Calculated properties

zinc sulfide [P63mc, hexagonal], +4.5% (0001) biaxial strain / Stillinger-Weber (force field) / E_strained − E_unstrained 25.57 meV/atom / average in-plane stress (tensile positive) 5.158 GPa
BiCu2InO4 [P2/m, monoclinic] / PBE+U / harmonic mean of the directional hole effective masses 1.277 mₑ
Fe6Si4V [R-3m, rhombohedral] / PBE / lattice constant a 4.844 Å / length of lattice vector c 18.98 Å
Mo3N4Ta [R-3m, rhombohedral], under 6 GPa / PBEsol / theoretical VBM–CBM gap 0.00 eV
tantalum arsenide [I41md, tetragonal] / PBEsol / bulk modulus B 191 GPa
Hg2SSe [P3m1], +2.4% biaxial strain in the (0001) plane / PBEsol / mean atomic volume 28.0 A^3/atom
IrMoRu5W [Amm2, orthorhombic] / r2SCAN / formation energy per atom -0.15 eV atom⁻¹
AlCoLa2O6 [P4/mmm, tetragonal], -1% (100) biaxial strain / rSCAN / largest on-site spin moment 1.857 μB
vacancy-ordered double perovskite cesium hexachlorostannate, +2% (001) biaxial strain / PET-OMAD-S+D3(BJ) (machine-learned potential) / minimum optical phonon frequency ω_min at the Γ point (imaginary modes negative) 48.27 1/cm
Fe3Pt2 [I4/mmm, tetragonal] / PBEsol / mean atomic volume 12.8 A^3/atom
O8ScTa2Y [P2, monoclinic], +1.6% [010] uniaxial strain / HSE03 / theoretical minimum direct energy gap 5.514 eV
Ni7Al2Ge2 [P-6m2] / PET-OMat-S (machine-learned potential) / elastic stiffness coefficient c44 40.39 GPa
Cr5Te8 [P-3m1, trigonal], under biaxial strain of +2% in the (0001) plane, other dimensions fixed / PBE / total magnetic moment per atom 1.10 μB per atom [experimental value: unstrained CrTe1.6 (alloy, C2/m): saturation moment per atom 0.9231 μB (saturation magnetization)]
AlInP2 [R3m, rhombohedral], +2.4% axial strain along [11-20] at fixed cross-section / HSE03 / theoretical VBM–CBM gap 1.70 eV [experimental value: Al0.5In0.5P (alloy, F-43m): smallest direct gap 2.69 eV (film, 5 K)]
niobium diselenide [Pa-3, cubic], under 3 GPa / PBEsol / lattice constant a 6.268 Å / volumetric mass density 6.765 g/cc / mean nearest-neighbour (NN) spacing 2.576 Å / avg. NN distance at the Nb site (6 neighbors) 2.576 Å [experimental value: NbSe2 (4H) at ambient pressure: density 6.46 g/cm³]
Ni3SSe2 [Cmcm, orthorhombic] / PBE / minimum optical phonon frequency ω_min at the Γ point (imaginary modes negative) -93.19 1/cm